formula, space group, system, functional, mean atomic volume [Å³/atom], experiment
Mo4Pt, R-3m, -, PET-OMat-S (machine-learned potential), 15.8, -
TaSn3S5Te3, Pm, -, optB88-vdW, 27.9, -
RhAlCu6, P4/mmm, -, DFT-r2SCAN, 12.1, -
BaIn2Te2Se2, C2, -, DFT-HSE06, 35.2, -
Ir4P4Te3S, R3, -, HISS, 17.4, -
HgMg3Se4, P-43m, -, MACE-MPA-0 (machine-learned potential), 28.1, -
Ga7P4As3, R3m, -, DFT-PBEsol, 21.2, -
PdAuSb2, P-3m1, -, AM05, 21.6, -
antifluorite lithium telluride, Fm-3m, -, DFT-r2SCAN, 22.8, volume = 22.93 Å³/atom (diffraction)
Pb2MgSnSe4, P2/m, -, DFT-r2SCAN, 26.7, -
Pd3PtSi8, Pm-3m, -, DFT-PBEsol, 15.9, -
ScRhAu2, P4/mmm, -3% uniaxial strain along [110], mBEEF, 16.1, -